r2SCAN predicts that Na2Cu2TeO6 (C2/m) has a mean atomic volume of 12.3 Å³ per atom. In experiments on it, the volume is 12.23 Å³/atom (200 K, diffraction).
r2SCAN gives cubic LuScPt2 (Fm-3m, #225) a mean atomic volume of 18.8 Å³ per atom.
r2SCAN gives LaMgCu (P-62m) a mean atomic volume of 23.9 Å³ per atom.
r²SCAN+U+rVV10 predicts that monoclinic KCo2O3 (Cm, #8) has a mean atomic volume of 13.8 Å³ per atom.